Calculated properties

Compound	Symmetry	Case	Method	Result	expt.
monoclinic GeO2	C2	-	HSE06@PBE	computed direct gap Eg,dir 5.386 eV	GeO2 (rutile, P42/mnm): band gap = 4.68 eV
cubic Ru-Co-Ni compound RuCoNi2	F-43m	-	revPBE	DOS near EF (about ±0.2 eV) 1.372 states/eV per atom; Fermi velocity averaged over the Fermi surface 1.858 10⁵ m/s; spin polarization around the Fermi energy -13.70 %; highest spin moment of any atom 1.903 μB	-
demicheleite-(Cl) (BiSCl)	-	under uniaxial strain of +1% in the [010] direction	PBE+D3(BJ)	cell parameter a 7.767 Å; unit-cell parameter b 4.028 Å; cell length c 9.683 Å; density 6.064 g cm⁻³; average nearest-neighbor distance 2.727 Å; minimum distance from S to its nearest neighbors 2.631 Å	BiSCl (Pnma): a = 7.75, b = 3.994, c = 9.976 Å (powder X-ray diffraction, on the paper's own axes); unstrained BiSCl (Pnma): density = 6.04 g/cm³ (298 K, X-ray)
Li2AuSn	F-43m	+2.4% biaxial strain in the (111) plane	revTPSS	DOS near EF (about ±0.2 eV) 0.260 states/eV per atom; Fermi velocity averaged over the Fermi surface 10.29 10⁵ m/s	-